Calculated properties

Calculations on cubic magnesium oxide in Fm-3m (+2.4% (001) biaxial strain) with PBEsol+D3(BJ) yield a volume per atom of 9.4 A^3/atom. In experiments on unstrained MgO (Fm-3m), the volume is 9.34 Å³/atom (diffraction).
With rigid-ion Morse (force field), we obtain for Ruddlesden-Popper strontium orthostannate in I4/mmm (-1% (001) biaxial strain) a volume per atom of 14.8 A^3/atom.